DFT results

formula	symmetry	system	functional	remark	result	experiment
MnCrF5 (manganese chromium fluoride)	C2/c	Al substitutional on Mn, sublattice concentration 1/4	HSE06	doubtful	calculated max. energy gap near E_F 1.644 eV	-
SnZrBr6	R-3	(11-20) surface, 6.8 Å film	HISS	-	calculated band gap 3.9 eV	-
Pt6Pd5Ga intermetallic	Immm	-	PET-OMat-S (machine-learned potential)	-	enthalpy of formation -0.2 eV atom⁻¹	-
SrMgPt2Zn	I-4m2	neutral Zn-on-Pt antisite, 25-atom cell	optB88-vdW	-	electronic DOS in a window of about ±0.4 eV centered on the Fermi energy 0.383 states/eV per atom	-
HgCuAgSiS4	I-4	-	r2SCAN	doubtful	directionally averaged hole effective mass (harmonic mean) 0.440 m₀	-
Mn3Cu3Se8 (manganese copper selenide)	R-3m	neutral Cu monovacancy (6-fold site), 28-atom host supercell	r2SCAN	-	average outward relaxation of the first-neighbor shell around the defect -0.032 Å; maximum change in position of a host atom 0.134 Å	-
thortveitite-type Sc2Ge2O7	-	Y substitutional on Sc, sublattice concentration 1/6	r²SCAN+rVV10	-	substitution energy E_sub -0.7 eV	-
Ag3NO3Se	R3c	-	HSEsol	-	calculated max. energy gap near E_F 1.984 eV; calculated gap between the highest occupied and lowest unoccupied levels 1.984 eV	-
Na6CdGe2 (sodium cadmium germanide)	C2/m	-	r²SCAN+SOC	-	average volume per atom 26 Å³ per atom	-
RaSrCdSb2 (radium strontium cadmium antimonide)	Cmc2_1	(0 1 0) slab, t_film = 9.4 Å	HSE06	-	surface energy 0.5 J m-2	-
Ti4InGa	C2/m	(100) surface, 13.5 Å film	r²SCAN+SOC	-	E_vac − E_F 3.9 eV	-
PtNi3 intermetallic	R-3m	(10-10) slab, t_film = 6.8 Å	r²SCAN+rVV10	-	magnetization M 0.7 μB/atom	-
CdPbAsP	Cc	(010) surface, 4.3 Å film	r2SCAN	-	surface energy 0.5 J m-2	-
CrCoPt2 intermetallic	P4/mmm	neutral Co-on-Pt antisite defect, 32-atom host supercell, chemical potentials taken from the elemental phases	r2SCAN	doubtful: the cell may not be fully relaxed	formation energy E_f 1.0 eV	-
NbMo3Fe8 intermetallic	P3m1	-	HSE06	-	electronic DOS in a window of about ±0.4 eV centered on the Fermi energy 0.383 states/eV per atom; degree of spin polarisation around E_F 18.71 %; maximum spin magnetic moment on a single atom 2.963 Bohr magnetons	-
Li8S3O	Pm-3m	-	PBEsol	-	average volume per atom 13 Å³ per atom	-
CdPSe2S	-	Br substitutional on Se in a sheet, sublattice concentration 1/12	PBEsol	doubtful	substitution energy E_sub 0.2 eV	-
ordered Hg0.4Zn0.6Te(1 0 0) slab	I-4m2	t_film = 4.4 Å	r2SCAN	-	electron affinity (EA) 3.4 eV	-
Ti3WAl2C2 (titanium tungsten aluminum carbide)	P3m1	(11-20) slab, t_film = 7.5 Å	MACE-MPA-0 (machine-learned potential)	-	surface energy 2.5 J m-2	-
Co3Ni5	Cmmm	-	LDA	-	electronic DOS in a window of about ±0.4 eV centered on the Fermi energy 1.329 states/eV per atom; degree of spin polarisation around E_F -66.32 %; maximum spin magnetic moment on a single atom 1.630 Bohr magnetons	-
Ti2AlN	P63/mmc	Si substituting for Al, 25% Si	HISS	-	electronic DOS in a window of about ±0.4 eV centered on the Fermi energy 0.309 states/eV per atom	-
Ag5CuAl4 intermetallic	Pm	neutral Ag monovacancy (site 3 of 5), 40-atom host supercell, chemical potentials taken from the elemental phases	PBEsol	-	formation energy E_f 0.6 eV	-
ordered TlCl0.6Br0.4	C2/m	O substitutional on Cl (6-fold site), 16.7% O-doped	PBEsol+SOC	-	M_tot per cell 0.992 Bohr magnetons; maximum spin magnetic moment on a single atom 0.330 Bohr magnetons; maximum on-site orbital magnetic moment (absolute value) 0.006 Bohr magnetons	-
YMn6Ge6 (yttrium manganese germanide)	P6/mmm	-	r2SCAN	-	electronic DOS in a window of about ±0.4 eV centered on the Fermi energy 0.434 states/eV per atom; degree of spin polarisation around E_F -15.61 %; maximum spin magnetic moment on a single atom 2.491 Bohr magnetons	ordered moment 1.98 μB (for Mn, 2 K, neutron diffraction)
Hf3TiTa4Cr4 intermetallic	P2/m	-	PBEsol	-	average volume per atom 16 Å³ per atom	-
SrScP	P4/nmm	B substituting for P, 1 in 8	r²SCAN+rVV10	-	substitution energy E_sub 3.2 eV	-
HfSe3 (hafnium selenide)	P2_1/m	Na substitutional on Hf, 25% Na-doped	HSE06+D3(BJ)	-	calculated max. energy gap near E_F 0.475 eV; calculated gap between the highest occupied and lowest unoccupied levels 0.000 eV	undoped HfSe3 (ZrSe3 type, P21/m): optical gap 1.02 eV (diffuse reflectance spectroscopy)
Cd3Al2GaBi3Te3	Cm	-	SevenNet-l3i5 (machine-learned potential)	-	Hill shear modulus 11.05 GPa; VRH Young's modulus 30.03 GPa; maximum zone-centre vibrational frequency of the computational cell 260.1 cm-1; energy of mixing ΔE_mix (reference states: CdAlBiTe and CdGaBiTe, both in space group R3m) 1.210 meV atom⁻¹; ν (Hill average) 0.359; v_L (polycrystal) 2.938 km/s	-
NbSeTe	R3m	2D slab, 2-layer-thick film	HSE06+D3(BJ)	-	electronic DOS in a window of about ±0.2 eV centered on the Fermi energy 0.805 states/eV per atom	-
CoAgAl2 intermetallic	P-3m1	-	GAM	-	magnetization M 0.2 μB/atom	-
MgAuAg3	Cmcm	-	r2SCAN	-	lattice constant a 4.032 Å; cell parameter along the b axis 21.08 Å; cell length c 4.076 Å; calculated density 10.45 g cm⁻³; average nearest-neighbor distance ⟨d_NN⟩ 2.867 Å; minimum interatomic distance 2.867 Å	-
FeCrNa6Si2C2O14	Pm	-	HISS	not the ground state	magnetization M 0.3 μB/atom	-